Simulation summary

Q: What does r²SCAN+U give for Ar2F6FeSc (Fm-3m)?
A: The largest atomic magnetic moment is 4.16 μ_B, the magnetic polarization J is 0.00 T and the min(E_non-FM) − EFM is -2 meV per magnetic atom.

Q: What does r²SCAN+rVV10 give for MnBe2P2 (P42/nmc)?
A: The largest atomic magnetic moment is 3.94 μ_B, the magnetic polarization J is 0.00 T and the min(E_non-FM) − EFM is -216 meV per magnetic atom.

Task: estimate the r²SCAN+U result for cobalt(II) oxide (R-3m) (remark: the magnetic order is undecided).
Answer: largest atomic magnetic moment 2.44 μ_B, magnetic polarization J 1.30 T, magnitude of the spin polarization at the Fermi level 70 % and min(E_non-FM) − EFM -10 meV per magnetic atom
Measurements on CoO (rock salt, Fm-3m) find an ordered moment of 3.8 μB (for Co).

Task: estimate the r²SCAN+rVV10 result for CoO2 (Pnma).
Answer: largest atomic magnetic moment 0.60 μ_B, magnetic polarization J 0.00 T, magnitude of the spin polarization at the Fermi level 0.0 % and min(E_non-FM) − EFM -17 meV per magnetic atom

Q: What does r²SCAN+rVV10 give for Cl6Cs2GePd (Fm-3m)?
A: The largest atomic magnetic moment is 0.94 μ_B and the magnetic polarization J is 0.00 T.

Q: What does r²SCAN+U give for usovite-type Ba2CaCr2CuF14 (remark: the magnetic order is undecided)?
A: The largest atomic magnetic moment is 2.38 μ_B, the magnetic polarization J is 0.22 T and the min(E_non-FM) − EFM is -8 meV per magnetic atom.

Task: estimate the DFT (PBE) result for O6Ti2V (P4_2/mnm).
Answer: largest atomic magnetic moment 0.70 μ_B, magnetic polarization J 0.12 T, magnitude of the spin polarization at the Fermi level 100 % and min(E_non-FM) − EFM 14 meV per magnetic atom

Q: What does r2SCAN meta-GGA give for Cl2NaO2U (Amm2)?
A: The largest atomic magnetic moment is 0.90 μ_B, the magnetic polarization J is 0.00 T and the min(E_non-FM) − EFM is -16 meV per magnetic atom.

Task: estimate the DFT (PBE) result for Au11Eu5In4 (I4/m).
Answer: largest atomic magnetic moment 6.71 μ_B, magnetic polarization J 0.00 T, magnitude of the spin polarization at the Fermi level 0.0 % and min(E_non-FM) − EFM -4.8 meV per magnetic atom

Task: estimate the r2SCAN meta-GGA result for MgCo2O4 (Imma).
Answer: largest atomic magnetic moment 2.68 μ_B, magnetic polarization J 0.00 T and min(E_non-FM) − EFM -39 meV per magnetic atom

Task: estimate the r2SCAN meta-GGA result for MnNi2Si3Ta3 (Amm2) (remark: the magnetic order is undecided).
Answer: largest atomic magnetic moment 2.40 μ_B, magnetic polarization J 0.16 T, magnitude of the spin polarization at the Fermi level 18 % and min(E_non-FM) − EFM 3 meV per magnetic atom

Task: estimate the r²SCAN+U result for BaCoFe3O7 (P1).
Answer: largest atomic magnetic moment 3.97 μ_B, magnetic polarization J 0.00 T and min(E_non-FM) − EFM -285 meV per magnetic atom

Q: What does DFT (PBEsol) give for Lu2NpPt5Sc2 (Cmcm)?
A: The largest atomic magnetic moment is 3.23 μ_B, the magnetic polarization J is 0.00 T, the magnitude of the spin polarization at the Fermi level is 0.0 % and the min(E_non-FM) − EFM is -13 meV per magnetic atom.

Task: estimate the r2SCAN meta-GGA result for Cs2CuFeH6 (P-3m1).
Answer: largest atomic magnetic moment 0.97 μ_B, magnetic polarization J 0.00 T and min(E_non-FM) − EFM -12 meV per magnetic atom

Q: What does r2SCAN meta-GGA give for NaCaMnO4 (Fdd2) (remark: the magnetic order is undecided)?
A: The largest atomic magnetic moment is 1.47 μ_B, the magnetic polarization J is 0.24 T and the min(E_non-FM) − EFM is 0.0 meV per magnetic atom.

Q: What does r2SCAN meta-GGA give for sodium manganese dioxide (P2_1/c)?
A: The largest atomic magnetic moment is 3.23 μ_B, the magnetic polarization J is 0.00 T and the min(E_non-FM) − EFM is -42.8 meV per magnetic atom.
In the lab, NaMnO2 (C2/m) shows an ordered moment of 2.92 μB (for Mn).